Within r²SCAN, Al7P2As3Bi2 (space group R3m) (-0.8% biaxial strain in the (0001) plane) is found to have a volume of 24.2 Å³ per atom.
Ta2TiSi2C5 (space group P3m1, No. 156) (P3m1 ordering, 40% unlike pairs) was studied in PET-OMAD-S (machine-learned potential), where its volume equals 12.3 Å³ per atom.
Within r²SCAN, Ti3InN (space group Pm-3m, No. 221) (+1.2% (111) biaxial strain) is found to have a volume of 14.8 Å³ per atom.
γ-tungsten oxide (W18O49) (+1.5% (001) biaxial strain) was studied in HSE06 (remark: doubtful: the cell isn't fully relaxed), where its volume equals 13.3 Å³ per atom. As measured, unstrained W18O49 (P2/m) has a volume of 13.16 Å³/atom (diffraction).
tripotassium hexafluoroaluminate (space group I4/mmm, No. 139) was studied in HSE06, where its volume equals 17.2 Å³ per atom.
Within SevenNet-l3i5 (machine-learned potential), NbRu2 (space group P6_3/mmc, No. 194) is found to have a volume of 15.4 Å³ per atom.
Within BLYP, BaPtCdGa2 (space group I-4m2, No. 119) is found to have a volume of 25.6 Å³ per atom.
Within vdW-DF-cx, NaHCl2 (space group Pnnm, No. 58) (+1.5% [010] uniaxial strain) is found to have a volume of 21.0 Å³ per atom.
Within r²SCAN, Fe2Co3Ni4 (space group C2/m, No. 12) is found to have a volume of 10.9 Å³ per atom.
Within HSE06+D3, tungsten(IV) sulfide (space group P-6m2, No. 187) (under 2 GPa) is found to have a volume of 17.6 Å³ per atom. In the lab, WS2 (R3m) at ambient pressure shows a volume of 17.74 Å³/atom (diffraction).
Within r²SCAN, ScIn3AlN5 (space group Imm2, No. 44) (+2% (001) biaxial strain) is found to have a volume of 14.3 Å³ per atom.
Mo3Mg (space group Pm-3n, No. 223) was studied in PBEsol, where its volume equals 15.5 Å³ per atom.
dicobalt phosphide (space group Fm-3m, No. 225) was studied in r²SCAN, where its volume equals 11.1 Å³ per atom. As measured, Co2P (Pnma) has a volume of 10.92 Å³/atom (diffraction).
Within SevenNet-0 (machine-learned potential), RbMoTeO6 (space group P312, No. 149) is found to have a volume of 17.3 Å³ per atom.
MoCo5Pt6 (space group Immm, No. 71) (under 2 GPa) was studied in EAM (force field), where its volume equals 13.2 Å³ per atom.
Mn3Fe2Co2 (space group Fmmm, No. 69) was studied in r²SCAN, where its volume equals 12.8 Å³ per atom.
Y3C (space group R-3m, No. 166) was studied in PBEsol, where its volume equals 24.5 Å³ per atom.
Li3VTe4 (space group P-43m, No. 215) was studied in PET-OMAD-S (machine-learned potential), where its volume equals 34.6 Å³ per atom.
Within r²SCAN+SOC, Cs2UO2Cl4 (space group C2/m) (+1.5% biaxial strain in the (010) plane) is found to have a volume of 30.2 Å³ per atom. Measurements on unstrained Cs2UO2Cl4 (C2/m) find a volume of 28.58 Å³/atom (100 K, diffraction).
ZrTaSe4 (space group P-3m1, No. 164) was studied in r²SCAN+D3(BJ), where its volume equals 23.7 Å³ per atom.
Within mBEEF, NbMoB2 (space group Amm2, No. 38) is found to have a volume of 10.7 Å³ per atom.
Zr4InGaC2 (space group R-3m, No. 166) was studied in HSE06, where its volume equals 17.5 Å³ per atom.
Within PET-OMAD-S (machine-learned potential), wurtzite gallium monoarsenide (space group P6_3mc, No. 186) (-1.5% (11-20) biaxial strain) is found to have a volume of 22.3 Å³ per atom. As measured, unstrained GaAs (F-43m) has a volume of 22.59 Å³/atom (diffraction).
Within SevenNet-0 (machine-learned potential), Sn5S2Se2Te (space group R3m, No. 160) is found to have a volume of 28.2 Å³ per atom.